Cd2V2O7 (C2/m) by r2SCAN -> calculated band gap 2.81 eV
InCu$_{3}$O$_{2}$ (R-3m, No. 166), at a pressure of 15 GPa by HSE06 -> calculated band gap 0.00 eV
Ca$_{3}$Sn$_{2}$PbTe$_{6}$ (C2/m, No. 12) by evGW0@r²SCAN -> calculated band gap 0.74 eV
NaCdSb (P6$_{3}$/mmc, No. 194) by HSE06 -> calculated band gap 0.72 eV
Li7TaO6 (R3), +2.4% biaxial strain in the (0001) plane, other dimensions held by HISS -> calculated band gap 6.87 eV
tetragonal YOF by PBEsol -> calculated band gap 5.03 eV [experiment: YOF (R-3m): band gap 7.2 eV (powder)]
ZrSnS$_{2}$Se$_{2}$ (Imm2, No. 44) by r2SCAN -> calculated band gap 0.36 eV
Fr$_{4}$AgAu$_{3}$S$_{4}$ (C2/m, No. 12) by HSE06 -> calculated band gap 2.59 eV
InGaAl4N3P3 (Cm), +1.5% uniaxial strain along [100] by r2SCAN -> calculated band gap 0.47 eV
LiSr4B3N6 (Im-3m) by SOGGA11-X -> calculated band gap 5.03 eV
MnCo$_{2}$Ge (Fm-3m, No. 225), at a pressure of 10 GPa by HISS -> calculated band gap 0.00 eV [experiment: MnCo2Ge (L21 Heusler, Fm-3m) at ambient pressure: band gap 0 eV (metallic, no gap)]
rhombohedral BN, -3% uniaxial deformation along [11-20] by TPSSh -> calculated band gap 4.91 eV [experiment: unstrained BN (3-layer polytype, R3m): optical gap 5.95 eV (8 K, micro-photoluminescence)]
PbSnSSe (R3m, No. 160), -0.8% uniaxial deformation along [1-100] by r2SCAN -> calculated band gap 0.21 eV
hexagonal Na$_{3}$Sb (P6$_{3}$/mmc, No. 194), at a pressure of 2 GPa by r2SCAN -> calculated band gap 1.24 eV [experiment: Na3Sb (hexagonal, Na3As type, P63/mmc): band gap 1.1 eV (n-type)]
HfNbPtS$_{6}$ (P3m1, No. 156) by HSE06 -> calculated band gap 0.00 eV
InAl$_{2}$N$_{3}$ (Imm2, No. 44) by HSE06 -> calculated band gap 2.92 eV
wulfenite (PbMoO4) (I41/a) by rMS-RPBEl -> calculated band gap 2.83 eV
Sn$_{2}$VS$_{3}$Se$_{3}$ (P3m1, No. 156), at a pressure of 1 GPa by HSE06 -> calculated band gap 0.00 eV
wolframite-type ScTaO$_{4}$ (P2/c, No. 13) by revPBE0+SOC -> calculated band gap 6.63 eV
SrPdH$_{6}$ (R-3m, No. 166), with the lattice vectors of SrNiH$_{6}$ by HSE06 -> calculated band gap 2.40 eV
MgZn$_{5}$S$_{2}$Se$_{4}$ (Cm, No. 8), -1.5% uniaxial deformation along [001] by HSE03 -> calculated band gap 2.59 eV
Cu$_{2}$AlGaS$_{4}$ (I-4, No. 82) by rMGGAC -> calculated band gap 1.98 eV
Cs$_{2}$SrCaBr$_{6}$ (Fm-3m, No. 225) by PBEsol -> calculated band gap 4.27 eV
Cu$_{2}$MnSiSe$_{4}$ (I-42m, No. 121), (001) biaxial strain, ε = +0.8% by PBEsol (remark: doubtful: the gap is so narrow that the bands may be crossed or inverted) -> calculated band gap 0.13 eV